Calculated properties

Compound & Space group & Case & Theory & Calculated Eg [eV] & lab value \\
\hline
Ca4AsBiO & I4mm, tetragonal & lattice parameters set to Ca4AsSbO values & vdW-DF & 1.21 & - \\
zinc selenide & I4/m, tetragonal & - & hybrid DFT (HSE06) & 2.34 & ZnSe (F-43m): band gap 2.82 eV \\
Ba2Ta2O7 & Imma & +2.4% shear strain between [001] and [010] & evGW0@r2SCAN & 4.81 & - \\
MnRh2Al3 & P4/mmm & +3% biaxial strain in the (110) plane & PBEsol+DMFT & 0.00 & - \\
ordered Mg0.75Zn0.25O & P3m1, trigonal & (0001) in-plane biaxial strain of -0.75% & PBE0 & 4.56 & - \\
RhTeS2 & C2/m, monoclinic & +2.4% (001) biaxial strain, out-of-plane dimension fixed & HISS & 0.00 & - \\
Al2GaPd2 & C2/m, monoclinic & - & DFT (r2SCAN) & 0.00 & - \\
Sn2Si2CGe3 & Amm2, orthorhombic & pressure: 6 GPa & hybrid DFT (HSE06) & 0.00 & - \\
ZrCuGaAl & Pmmm & - & DFT-PBEsol & 0.00 & - \\
MgRb2H4 & I4/mmm, tetragonal & - & hybrid DFT (HSE06) & 4.29 & - \\
NiHf5 & P4/mmm, tetragonal & lattice parameters set to Hf5Pd values & hybrid DFT (HSE06) & 0.00 & - \\
BiAg5Ba2S6 & C2/m, monoclinic & - & DD-RSH-CAM & 2.35 & - \\